First-principles data

Sc8ZrN6 [R-3]
functional: DFT-HSE06
density of states within about 0.4 eV of the Fermi level: 0.264 states/eV per atom

AgSnZnMnSe4 [C2], spins up-up-down
functional: DFT-r2SCAN
density of states within about 0.4 eV of the Fermi level: 0.246 states/eV per atom
spin polarisation near the Fermi level: -2.89 %
largest spin moment on one atom: 4.224 μB
energy relative to the parallel start: 67.38 meV per Mn atom

AgCu$_{6}$Ni [Pmm2]
functional: DFT-PBEsol
density of states within about 0.4 eV of the Fermi level: 0.470 states/eV per atom

S$_{6}$W$_{5}$ [P-31c]
functional: OFR2
density of states within about 0.4 eV of the Fermi level: 0.562 states/eV per atom

WTi2IrO8 [Cmm2], -1.5% uniaxial strain along [001]
functional: MGGAC
density of states within about 0.4 eV of the Fermi level: 0.185 states/eV per atom

T′-type La$_{3}$Ni$_{2}$O$_{6}$, -1.2% biaxial strain in the (001) plane
functional: DFT-r2SCAN
density of states within about 0.4 eV of the Fermi level: 0.180 states/eV per atom
energy relative to the unstrained cell: 4.787 meV/atom
mean in-plane stress, positive in tension: -4.495 GPa

Ga3Al4N3As4 [Imm2], +6.75% shear strain between [010] and [001]
functional: OFR2
density of states within about 0.4 eV of the Fermi level: 0.116 states/eV per atom

Ti3Ru3IrPt2Sn3 [Imm2]
functional: r2SCAN+D3(BJ)-ATM
remark: doubtful: the average over energy may be far from the value at the Fermi level itself, and can even change the other way
density of states within about 0.4 eV of the Fermi level: 0.319 states/eV per atom

Ge3Sn8C [P3m1], +3% biaxial strain in the (0001) plane, other dimensions held
functional: DFT-HSE06
density of states within about 0.4 eV of the Fermi level: 0.106 states/eV per atom

Mn$_{2}$Ni$_{3}$Pt$_{3}$ [P1]
functional: DFT-PBEsol
density of states within about 0.4 eV of the Fermi level: 1.172 states/eV per atom
largest spin moment on one atom: 2.946 μB

AgAu$_{2}$Ta$_{3}$Zn$_{6}$ [Cmmm]
functional: DFT (LDA)
density of states within about 0.4 eV of the Fermi level: 0.381 states/eV per atom

Ge$_{3}$Nb$_{5}$ [I4/mcm], at 5 GPa
functional: DFT-PBEsol
density of states within about 0.4 eV of the Fermi level: 0.438 states/eV per atom

AlC$_{2}$Cr$_{2}$Ti [P6$_{3}$/mmc], +2% uniaxial strain along [0001]
functional: TASK
density of states within about 0.4 eV of the Fermi level: 0.416 states/eV per atom
spin polarisation near the Fermi level: 29.54 %
largest spin moment on one atom: 2.194 μB

Se$_{6}$Sn$_{5}$ [R-3m]
functional: r2SCAN+rVV10
density of states within about 0.4 eV of the Fermi level: 0.408 states/eV per atom

AsB$_{4}$Mo$_{10}$P [I422], +2% uniaxial strain along [100]
functional: DFT (LDA)
density of states within about 0.4 eV of the Fermi level: 0.690 states/eV per atom

Fe$_{6}$NiPd$_{5}$ [Immm]
functional: DFT-r2SCAN
density of states within about 0.4 eV of the Fermi level: 0.630 states/eV per atom
spin polarisation near the Fermi level: -59.03 %
largest spin moment on one atom: 3.230 μB

CuPdTi [P6/mmm], on the lattice of TiCuAu
functional: DFT-r2SCAN
density of states within about 0.4 eV of the Fermi level: 0.967 states/eV per atom

Se$_{8}$TiW$_{3}$ [P-6m2]
functional: r2SCAN-L
density of states within about 0.4 eV of the Fermi level: 0.170 states/eV per atom

S$_{5}$Sb$_{6}$Se [P1]
functional: HSE06+D3(BJ)
density of states within about 0.4 eV of the Fermi level: 0.053 states/eV per atom

CdS$_{3}$Sn$_{2}$ [Cmmm], Cmmm order
functional: r2SCAN+D3(BJ)
density of states within about 0.4 eV of the Fermi level: 0.117 states/eV per atom
energy relative to the I4/mmm order: 13.83 meV/atom

Ru6Cd5P [Immm], at 10 GPa
functional: DFT-PBEsol
density of states within about 0.4 eV of the Fermi level: 1.056 states/eV per atom
largest spin moment on one atom: 0.000 μB

Cr2Se3 [P-31c], +3% biaxial strain in the (0001) plane, other dimensions held
functional: DFT-PBEsol
density of states within about 0.4 eV of the Fermi level: 0.331 states/eV per atom
spin polarisation near the Fermi level: 89.39 %
largest spin moment on one atom: 3.029 μB
energy relative to the unstrained cell: 15.74 meV/atom
mean in-plane stress, positive in tension: 4.229 GPa
experimental value: unstrained Cr2Se3 (R-3): ordered moment 2.6 μB (for Cr, 6.5 K, quoted from the magnetic structure study of Adachi et al.)

4Hb-S$_{2}$Ta [P6$_{3}$/mmc], +0.5% biaxial strain in the (0001) plane
functional: rev-vdW-DF2
density of states within about 0.4 eV of the Fermi level: 0.530 states/eV per atom
energy relative to the unstrained cell: 0.681 meV/atom
mean in-plane stress, positive in tension: 1.190 GPa

Al$_{5}$GaN$_{5}$Sb [P3m1], +2.25% biaxial strain in the (0001) plane
functional: r2SCAN+rVV10
density of states within about 0.4 eV of the Fermi level: 0.095 states/eV per atom
energy relative to the unstrained cell: 14.80 meV/atom
mean in-plane stress, positive in tension: 7.864 GPa

LaY5Bi6 [C2/m]
functional: DFT-r2SCAN
density of states within about 0.4 eV of the Fermi level: 0.123 states/eV per atom

V6MnCo [Amm2]
functional: DFT-PBEsol
density of states within about 0.4 eV of the Fermi level: 0.899 states/eV per atom
energy relative to the P4/mmm order: 4.161 meV/atom

BiP$_{2}$Sc$_{3}$ [P6$_{3}$/mmc], -4.5% uniaxial strain along [0001]
functional: rSCAN
remark: doubtful: the average over energy may be far from the value at the Fermi level itself, and can even change the other way
density of states within about 0.4 eV of the Fermi level: 0.337 states/eV per atom

Au$_{2}$InPd$_{7}$Sn$_{2}$ [Cm], at 5 GPa
functional: DFT-r2SCAN
density of states within about 0.4 eV of the Fermi level: 0.382 states/eV per atom

HoPo [I4/mmm], +1% biaxial strain in the (001) plane
functional: MS-PBEl
density of states within about 0.4 eV of the Fermi level: 1.035 states/eV per atom
largest spin moment on one atom: 3.407 μB

triclinic C₆H₁₄AgN₄O₁₂ [P-1, triclinic]
functional: r2SCAN+D3(BJ)
density of states within about 0.4 eV of the Fermi level: 0.084 states/eV per atom

HfO$_{4}$V [P-42$_{1}$m], on the lattice of HfNbO4
functional: mBEEF
remark: doubtful: the cell isn't fully relaxed
density of states within about 0.4 eV of the Fermi level: 0.367 states/eV per atom
spin polarisation near the Fermi level: 100 %
largest spin moment on one atom: 1.240 μB

Al$_{3}$In$_{3}$P$_{5}$Sb [P3m1], +1.5% biaxial strain in the (10-10) plane
functional: DFT-HSE06
density of states within about 0.4 eV of the Fermi level: 0.046 states/eV per atom